* Mo3V3Si2 in R32: r²SCAN electrical resistivity at 300 K 40.0 uOhm cm
* Al3RhRu3Ti in Amm2: r²SCAN electrical resistivity at 300 K 8.7 uOhm cm
* GaMgBa in P4/nmm: r²SCAN electrical resistivity at 300 K 51.5 uOhm cm
* hexagonal close-packed Ti, uniaxial strain ∥ [1-100]: -2.4%, transverse dimensions constant: GGA-PBEsol electrical resistivity at 300 K 48.2 uOhm cm [experiment: unstrained Ti (α, hcp, P63/mmc): resistivity = 42 μΩ cm (293 K)]
* Zn2Au2LaMg in P-3m1: GGA-PBEsol electrical resistivity at 300 K 31.7 uOhm cm
* IrRh5 in P4/mmm: r²SCAN electrical resistivity at 300 K 5.8 uOhm cm
* RhIn2 in Fm-3m: GGA-PBEsol electrical resistivity at 300 K 7.5 uOhm cm
* Sn2Ti6O in P-3m1: GGA-PBEsol (remark: doubtful) electrical resistivity at 300 K 139.2 uOhm cm
* Ru2GeSb in Pmc21: GGA-PBEsol electrical resistivity at 300 K 90.7 uOhm cm
* AlGaCu in P4/nmm: GGA-PBEsol electrical resistivity at 300 K 5.8 uOhm cm
* Ga2AgLa in R-3m: GGA-PBEsol electrical resistivity at 300 K 30.2 uOhm cm
* RhWTaTi in F-43m: GGA-PBEsol electrical resistivity at 300 K 13.9 uOhm cm
* ScZr3 in Pmm2, on the lattice of YZr3: r²SCAN electrical resistivity at 300 K 68.5 uOhm cm
* ZnIn2Zr3 in P4/mmm: r²SCAN electrical resistivity at 300 K 31.3 uOhm cm
* Heusler SnPd2Sc in Fm-3m, uniaxial strain ∥ [001]: +3%, transverse dimensions constant: r²SCAN electrical resistivity at 300 K 57.5 uOhm cm [experiment: unstrained SnPd2Sc (Fm-3m): resistivity = 86.38 μΩ cm (polycrystal, 300 K, ac van der Pauw four-probe)]
* AgRh3 in Cmmm: GGA-PBEsol electrical resistivity at 300 K 15.7 uOhm cm